DFT results

CaScSbTe (P63mc, no. 186) by r2SCAN+rVV10 → cell volume per atom 28.7 Å3/atom
Ca3SiO (Pnma, no. 62) by r²SCAN → cell volume per atom 20.8 Å3/atom [experiment: volume 20.98 Å³/atom (diffraction)]
Mg2CdZnSe4 (I-42m, no. 121), temperature: 300, mass of: Mg, mass: 89.0 by Boltzmann equation in r2SCAN+rVV10, with Mg's mass set to 89 → κ_l,avg (300 K, BTE, r2SCAN, mass of one element modified) 7.46 W m-1 K-1, phonon thermal conductivity κ_ph in the highest-κ direction at 300 K, from the Boltzmann equation with r2SCAN and a modified mass for one element 7.58 W m-1 K-1, smallest principal component of the lattice thermal conductivity tensor at 300 K from the Boltzmann transport equation with r²SCAN and a modified mass for one element 7.21 W m-1 K-1, κ_lat anisotropy ratio (max/min) at 300 K from the r2SCAN phonon BTE with mass substitution on a single element 1.05, isotopically pure average lattice thermal conductivity at 300 K (r2SCAN, BTE, one element's mass changed) 7.66 W m-1 K-1, average phonon linewidth-to-frequency ratio at 300 K from the r2SCAN Boltzmann transport equation with the mass of one element modified 1.42 %
Mg2ZrO4 (P4122, no. 91) by r²SCAN → calculated density 4.10 g cm⁻³, energy relative to the most stable decomposition products 63 meV per atom, E_coh per atom 6.16 eV/atom
Zr3Rh3Al (Cmcm, no. 63) by r²SCAN → ΔE_f -0.83 eV/atom
LiMgNiZnGa2 (P3m1, no. 156) by r²SCAN → net magnetization 0.00 μ_B/atom
NaNd5Se8 (I-4, no. 82) by r2SCAN with independent particles and HSE06's gap, at 589 nm (remark: 4f levels left out) → optical birefringence at λ = 589 nm (provided ħω is below the direct bandgap) 0.020, refractive index at 589 nm (for photon energies below the direct gap) 3.14
Mg(OH)F (magnesium hydroxyfluoride) (Pnma, no. 62) by r2SCAN, averaged at 300 K, over all directions → ⟨m_h*⟩ 2.17 m_e